Simulation summary

[PBE+D4] cubic MgZnAl₄O₈ in F4̄3m: calculated largest eigenvalue gap in the neighborhood of the Fermi level = 4.502 eV, calculated occupied-unoccupied gap = 4.502 eV
[HSE06 hybrid DFT] ordered Bi₂Te₁.₅Se₁.₅, neutral tellurium-site vacancy (3-fold site) in a sheet, calculated in a cell of 20 atoms: calculated largest eigenvalue gap in the neighborhood of the Fermi level = 0.811 eV, calculated occupied-unoccupied gap = 0.811 eV
[HSE06 hybrid DFT] trigonal WMoS₃Se in P3m1: calculated largest eigenvalue gap in the neighborhood of the Fermi level = 1.242 eV, calculated occupied-unoccupied gap = 1.242 eV
[HSE06@PBE] trigonal ordered WS₀.₅Se₁.₅ in P3m1: calculated largest eigenvalue gap in the neighborhood of the Fermi level = 1.381 eV, calculated occupied-unoccupied gap = 1.381 eV
[HSEsol] In3Al5N8 in Pm: calculated largest eigenvalue gap in the neighborhood of the Fermi level = 2.771 eV, calculated occupied-unoccupied gap = 2.771 eV
[LAK] 4H-carborundum, antimony substitutional on silicon (site 2 of 2), on 1 of 16 sublattice sites: calculated largest eigenvalue gap in the neighborhood of the Fermi level = 2.794 eV, calculated occupied-unoccupied gap = 0.000 eV [experiment: undoped SiC (4H polytype, P63mc): band gap 3.26 eV]
[PBE0] trigonal ordered Sc₀.₅Al₀.₅N in P3̄m1, gallium substitutional on aluminum (site 1 of 2), on 1 of 12 sublattice sites: calculated largest eigenvalue gap in the neighborhood of the Fermi level = 2.065 eV, calculated occupied-unoccupied gap = 2.065 eV
[r2SCAN meta-GGA] monoclinic Li₂MnFeV₂O₈ in C2/m: calculated largest eigenvalue gap in the neighborhood of the Fermi level = 0.507 eV, calculated occupied-unoccupied gap = 0.507 eV
[r²SCAN0] trigonal InGa₃Se₃S in P3m1, neutral selenium-site vacancy (site 1 of 3), calculated in a cell of 32 atoms: calculated largest eigenvalue gap in the neighborhood of the Fermi level = 1.533 eV, calculated occupied-unoccupied gap = 1.533 eV
[DFT (PBEsol)] tetragonal hafnium(IV) oxide, zirconium substitutional on hafnium, on 1 of 8 sublattice sites: calculated largest eigenvalue gap in the neighborhood of the Fermi level = 4.447 eV, calculated occupied-unoccupied gap = 4.447 eV [experiment: undoped HfO2 (amorphous): band gap 5.7 eV (electron energy loss spectroscopy)]
[mBJ] trigonal tin(IV) oxide in P3₂21: calculated largest eigenvalue gap in the neighborhood of the Fermi level = 3.786 eV, calculated occupied-unoccupied gap = 3.786 eV [experiment: SnO2 (P42/mnm): band gap 3.62 eV (300 K)]
[HSE06 hybrid DFT] InGa3Se4 in P3m1, Bi substituting for Se (site 4 of 4), 1 in 16: calculated largest eigenvalue gap in the neighborhood of the Fermi level = 1.041 eV, calculated occupied-unoccupied gap = 0.000 eV
[RPBE] chalcopyrite copper gallium ditelluride: calculated largest eigenvalue gap in the neighborhood of the Fermi level = 0.412 eV, calculated occupied-unoccupied gap = 0.412 eV [experiment: band gap 1.23 eV (chalcopyrite)]
[mBJ] paraelectric caesium dihydrogen phosphate, neutral oxygen-site vacancy (5-fold site), calculated in a cell of 32 atoms (remark: doubtful: the cell's symmetry or starting geometry may have kept it from a lower structure): calculated largest eigenvalue gap in the neighborhood of the Fermi level = 7.287 eV, calculated occupied-unoccupied gap = 7.287 eV
[SCAN] orthorhombic ordered Ta₀.₅Nb₀.₅N in Imm2: calculated largest eigenvalue gap in the neighborhood of the Fermi level = 0.582 eV, calculated occupied-unoccupied gap = 0.582 eV
[PBE0] rhombohedral K₄CdP₂ in R3̄m, neutral potassium-site vacancy (9-fold site), calculated in a cell of 28 atoms (remark: doubtful): calculated largest eigenvalue gap in the neighborhood of the Fermi level = 1.396 eV